Simulation summary

Crystal  Symmetry  Theory  Formation energy [eV/atom]  observed
BaTa₂O₃(AsO₄)₂  R3̄m  r²SCAN  -2.4  -
roquesite (copper indium disulfide)  -  r2SCAN+rVV10  -0.6  formation enthalpy = -222 kJ/mol (give or take 0.034, from 902 to 1,110 K, by Knudsen-cell mass spectrometry)
Na₃AgTe₂  Ibam  rev-vdW-DF2  -0.7  -
Sr₂SiS₄  P2₁  r2SCAN+rVV10  -1.8  -